lead(II) selenide (Cmcm), 2D slab, N = 2 layers / PW91 / calculated band gap 1.06 eV; vs lab value: bulk PbSe (Fm-3m): band gap = 0.26 eV (295 K, optical absorption edge)
AgCoAl (I4mm) / PBE / density of states within about 0.2 eV of the Fermi energy 0.491 states/eV per atom / ⟨vF⟩ 4.173 10⁵ m/s